Calculated properties

1. InCu2Sb (P-6m2): SevenNet-0 (machine-learned potential) (remark: without LO-TO splitting) maximum zone-center phonon frequency (no LO-TO splitting) 206 cm-1
2. ordered Mg0.5Cd0.25Zn0.25O (P4/mmm), -1.5% biaxial strain in the (100) plane, other dimensions held: HSE06@PBE theoretical lowest direct bandgap 3.800 eV
3. ordered Zr0.8Hf0.2O2 (Immm): r2SCAN meta-GGA crystal density 7.114 g/cm^3, mean nearest-neighbor separation 2.197 Å, cell length a 3.594 Å, b-axis lattice constant 5.083 Å, c-axis lattice parameter 17.97 Å, average nearest-neighbor distance at the 8-coordinate Hf site 2.193 Å
4. Al5GaAs4Sb2 (P1), -2% biaxial strain in the (100) plane: GGA-PBE cell volume per atom 24.9 A^3/atom
5. niobium vanadium nitride NbVN2 (P-6), +3% biaxial strain in the (0001) plane: r2SCAN meta-GGA DOS near E_F (about ±0.4 eV) 0.176 states/eV per atom, energy relative to the unstrained structure 39.55 meV atom⁻¹, average in-plane stress (σ_xx + σ_yy)/2 (tensile > 0) 20.69 GPa
6. Cu5Zn8 (I-43m), +1% biaxial strain in the (001) plane: PET-OMat-S (machine-learned potential) energy relative to the unstrained structure 1.363 meV atom⁻¹, average in-plane stress (σ_xx + σ_yy)/2 (tensile > 0) 1.624 GPa
7. ordered Al0.5Ga0.5N (R-3m): GGA-PBE G_H 163.2 GPa, isotropic Young's modulus in the Voigt–Reuss–Hill (VRH) scheme 396.2 GPa, stiffness matrix element C11 513.9 GPa, stiffness matrix element C12 114.0 GPa, stiffness matrix element C13 65.99 GPa
8. cubic BaZrO3 (Pm-3m), on the lattice of SrZrO3: GGA-PBEsol G_H 108.5 GPa, isotropic Young's modulus in the Voigt–Reuss–Hill (VRH) scheme 274.3 GPa, stiffness matrix element C11 382.4 GPa, stiffness matrix element C12 99.24 GPa, stiffness matrix element C44 90.72 GPa; vs measured: unstrained BaZrO3 (Pm-3m): shear modulus = 97.2 GPa (polycrystal, 96% dense, 298 K), Young's modulus = 243 GPa
9. Mo2RhNiAl4 intermetallic (R-3m), at 12 GPa: r2SCAN+rVV10 DOS near E_F (about ±0.2 eV) 0.949 states/eV per atom
10. Pd4GeTi (P-6m2), at 3 GPa: AM05 cell volume per atom 14.4 A^3/atom
11. AuGa3 (Amm2), +4.5% biaxial strain in the (001) plane: GGA-PBEsol maximum distance from Ga to its first-shell neighbors 3.225 Å, strain component in the direction normal to (001) -4.473 %
12. NbWMoC3 (P-6m2), P-6m2 order with 0% unlike pairs: PET-OMat-S (machine-learned potential) enthalpy of formation -0.19 eV/atom
13. SnPBr (P3m1): optB88-vdW electron effective mass 0.51 m_0
14. magnesium indium aluminum oxide MgInAlO4 (Imma), -2.25% biaxial strain in the (001) plane: r2SCAN meta-GGA reciprocal of the direction-averaged inverse hole effective mass 1.535 m_0, energy relative to the unstrained structure 8.585 meV atom⁻¹, average in-plane stress (σ_xx + σ_yy)/2 (tensile > 0) -5.497 GPa
15. ordered Sn0.1Si0.4Ge0.5 (I-4m2): GGA-PBE (remark: doubtful: the gap is so narrow that the bands may be inverted) reciprocal of the direction-averaged inverse hole effective mass 0.089 m_0
16. Pb2BiTaO6 (P4/mmm): GGA-PBE crystal density 9.542 g/cm^3, mean nearest-neighbor separation 2.243 Å, cell length a 4.271 Å, c-axis lattice parameter 8.591 Å, average nearest-neighbor distance at the 12-coordinate Pb site 3.031 Å
17. manganese iridium nickel nitride Mn6IrNiN2 (P4/mmm), at 2.5 GPa: MACE-MPA-0 (machine-learned potential) cell volume per atom 10.7 A^3/atom
18. ordered Cd0.5Mg0.5Ga2O4 (F-43m), +2% biaxial strain in the (001) plane: GGA-PBEsol crystal density 5.784 g/cm^3, mean nearest-neighbor separation 1.998 Å, shortest O–X distance (X in the first shell) 1.977 Å, maximum distance from O to its first-shell neighbors 2.115 Å, strain component in the direction normal to (001) -2.676 %
19. silica (Pna2_1), +3% uniaxial strain along [001]: PW91 electron effective mass 0.80 m_0; vs measured: SiO2 (amorphous): electron mass = 0.5 m_e (film, tunnelling effective mass, thermally grown thin oxide, Fowler-Nordheim tunnelling)
20. Mo2SeS3, sheet: GFN1-xTB (tight binding) electron effective mass 0.55 m_0
21. ordered GaSe0.5S0.5, 2D form, -1% biaxial strain in its plane: DFT-LDA (remark: doubtful) E_vac − E_CBM 3.97 eV
22. Al2NP (R3m): PET-MAD-S 1.6 (machine-learned potential) G_H 68.59 GPa, isotropic Young's modulus in the Voigt–Reuss–Hill (VRH) scheme 173.2 GPa, stiffness matrix element C11 207.1 GPa, stiffness matrix element C12 60.41 GPa, stiffness matrix element C13 70.66 GPa, stiffness matrix element C33 293.7 GPa
23. SrCl2 (Pnnm): GW (G0W0@LDA) theoretical bandgap 8.02 eV; vs measured: SrCl2 (Fm-3m): band gap = 7.5 eV (Cl K and L2)
24. rubidium hexafluoroarsenate (R-3), -1.6% uniaxial strain along [0001]: GLLB-SC theoretical lowest direct bandgap 8.972 eV